Simulation summary

DFT (r2SCAN) run on orthorhombic TaWRu3 [Cmcm] finished: volume per atom = 15.3 Å^3/atom
SevenNet-l3i5 (machine-learned potential) run on orthorhombic CeCoGe3 [Fmm2] finished: volume per atom = 18.2 Å^3/atom; vs experiment: CeCoGe3 (I4mm): volume 18.34 Å³/atom (diffraction)